DFT results

Nb4Cr [R-3m] by HSE06 -> incompressibility 192 GPa
gallium antimonide [R-3m] by PBEsol -> heat of formation -0.05 eV atom⁻¹; vs experimental value: GaSb (zincblende, F-43m): formation enthalpy = -44 kJ/mol, or -0.228 eV/atom (298 K)
SrSnSSe [P4/mmm] by HSE06 -> heat of formation -1.29 eV atom⁻¹
Cs2MgCl4 [I4/mmm] by PET-OMAD-S (machine-learned potential) -> heat of formation -2.03 eV atom⁻¹
strontium pyrovanadate [C2/m] by PBEsol -> total (electronic + ionic) dielectric constant 8.9
B35 iron germanide, [1-100] axis strained uniaxially by -3.6% by PET-OMat-S (machine-learned potential) -> volume per atom 14.2 Å3/atom; vs experimental value: unstrained FeGe (P213): volume = 12.89 Å³/atom (diffraction)
Ti2Ag5Au [Cmmm] by EAM (force field) -> incompressibility 117 GPa
LiNi2AsP [Cmcm] by PBEsol -> incompressibility 110 GPa
MoPt [Pmma] by r2SCAN -> a-axis length 4.476 angstrom, lattice parameter b 2.729 angstrom, cell parameter along the c axis 4.954 angstrom, theoretical density 15.97 g/cc, avg. NN distance r_NN 2.729 angstrom; vs experimental value: a = 4.475, b = 2.729, c = 4.914 Å (on the paper's own axes); MoPt (phase not stated): density = 15.7 g/cm³ (approximate)
Mg2AsP3 [C2] by HSE06 -> mean bond length at the P site for 2-fold coordination 2.251 angstrom
MoRuIrO6 [P3m1], biaxial ε_∥ = +1%, (0001) plane by r2SCAN (remark: without LO-TO splitting) -> highest optical phonon frequency at Γ 618 1/cm
InGa5NPBi4 [Pmm2], on the lattice of InGa5NPSb4 by HSE06 -> calculated E_gap 0.00 eV